SevenNet-l3i5 (machine-learned potential) gives Sc2HfTiRu2Co2 (space group P4mm) (periodic 1/1 multilayer) a K0 of 162 GPa.
PET-MAD-S 1.6 (machine-learned potential) gives Sc2SeSF2 (space group Pmm2) (periodic 3/3 multilayer) a K0 of 109 GPa.
r2SCAN predicts that CsZnP (space group P63/mmc) has a K0 of 39 GPa.
MACE-MPA-0 (machine-learned potential) gives Y4CdAuZn2 (space group Pmm2) (periodic 1/1 multilayer) a K0 of 61 GPa.
SevenNet-0 (machine-learned potential) predicts that Ba2SbSnAs (space group P21/m) has a K0 of 23 GPa.
WC predicts that AgInSe2 (space group R-3m) has a K0 of 74 GPa. Measurements on AgInSe2 (chalcopyrite, I-42d) find a bulk modulus of 42 GPa.
PBEsol predicts that KAgBr2 (space group P4/mmm) (periodic 1/1 multilayer) has a K0 of 28 GPa.
MACE-MPA-0 (machine-learned potential) gives FeCoPt2Ni2 (space group P-6m2) (periodic 1/1 multilayer) a K0 of 206 GPa.
MACE-MPA-0 (machine-learned potential) predicts that Mn2Ir5Rh5 (space group Pmma) (periodic 2/2 multilayer) has a K0 of 279 GPa.
PBEsol predicts that fluorite-type PtAl2 (space group Fm-3m) has a K0 of 140 GPa.
MACE-MPA-0 (machine-learned potential) gives Ce2Au2SiGe (space group P3m1) (periodic 1/1 multilayer) a K0 of 73 GPa.
PBEsol gives Ti2Pd2SiGe (space group Pmc21) (4 + 4 superlattice) a K0 of 175 GPa.
r2SCAN gives HfBiSb (space group P4/nmm) (periodic 1/1 multilayer) a K0 of 84 GPa.
vdW-DF-cx gives AlGaN2 (space group P3m1) (1 + 1 superlattice) a K0 of 189 GPa.
EAM (force field) gives Ta4CoNi (space group Cmmm) (periodic 2/2 multilayer) a K0 of 163 GPa.
PBEsol predicts that ordered Sn0.5Si0.5O2 (space group I-4m2) has a K0 of 187 GPa.
HSE06+D3 gives orthorhombic SiS2 (space group Ibam) a K0 of 13 GPa.
r2SCAN gives zinc-blende Si0.5Sn0.5 a K0 of 64 GPa.
SevenNet-0 (machine-learned potential) gives Ta3Ti3WIr5 (space group Cmmm) (periodic 2/2 multilayer) (remark: doubtful: it relaxed to a cell whose proportions differ from the given one's by over 8%) a K0 of 232 GPa.
MACE-MPA-0 (machine-learned potential) gives Ti6InSn (space group Pmm2) (periodic 1/1 multilayer) a K0 of 120 GPa.
PET-MAD-S 1.6 (machine-learned potential) predicts that TiMgGa (space group P63/mmc) has a K0 of 85 GPa.
PET-OMat-S (machine-learned potential) predicts that CuInTe2 (space group Pmn21) has a K0 of 40 GPa. Measurements on CuInTe2 (I-42d) find a bulk modulus of 45 GPa (at room temperature).
SevenNet-l3i5 (machine-learned potential) predicts that SrRhNiBiSb (space group P4/nmm) (periodic 1/1 multilayer) has a K0 of 72 GPa.
PBEsol predicts that ordered PbSe0.5S0.5 (space group R-3m) (periodic 1/1 multilayer) has a K0 of 57 GPa.